First-principles data

formula  space group  case  method  result  expt.
molybdenum(VI) oxide  P4/nmm  -  PET-OMat-S (machine-learned potential)  V/N 14.6 Å³/atom  MoO3 (Pnma): volume = 12.69 Å³/atom (diffraction)
aluminum nitride  F-43m  (110) surface plane, 15.5 Å slab  r2SCAN  electron affinity (EA) 2.52 eV  AlN (P63mc): electron affinity = 1.9 eV